Crystal, Symmetry, Case, Method, Remark, net spin moment [μB per atom], measured
Cs₂NiF₅, P4/mmm, uniaxial strain ∥ [001]: -2.4%, HSE06, -, 0.00, -
Ni₃Rh, Pm-3m, -, SCAN, -, 0.88, -
MnGaSn, I4mm, (001) plane strained biaxially by +1%, PBEsol, -, 0.00, -
BaCrF₆, R-3m, (0001) plane strained biaxially by +0.5%, r2SCAN, -, 0.25, -
FeCuN, P4/nmm, at p = 12 GPa, HISS, -, 1.49, -
Ag₂CrO₂, P-3m1, -, HSE06, -, 0.60, -
ZrTi₂CuCd₂, I4/mmm, -, PBEsol, -, 0.12, -
HfVSi₂O₇, C2, at p = 3 GPa, HISS, -, 0.27, -
NiFe, C2/m, -, r2SCAN, -, 1.76, "NiFe (alloy, Fm-3m): saturation moment per atom 1.64 μB (magnetic induction)"
GdSnN, P4/nmm, at 2 GPa, HSE06, -, 2.19, -
FeCoNi₂, P4/mmm, -, WC, -, 1.38, -
NiPt4, C2/m, -, PBEsol, -, 0.29, -
Co₂AlSi, Immm, -, r2SCAN, -, 0.31, -
SrMoF₆, C2/m, "(100) biaxial strain, ε∥ = +1.5%, ε⊥ = 0", HSE03, -, 0.25, -
Mn3Si, Pm-3m, on the lattice of Mn3Ge, LDA, -, 1.73, -
Li₃CoO₄, Cmmm, -, AM05+SOC, not the ground state, 0.25, -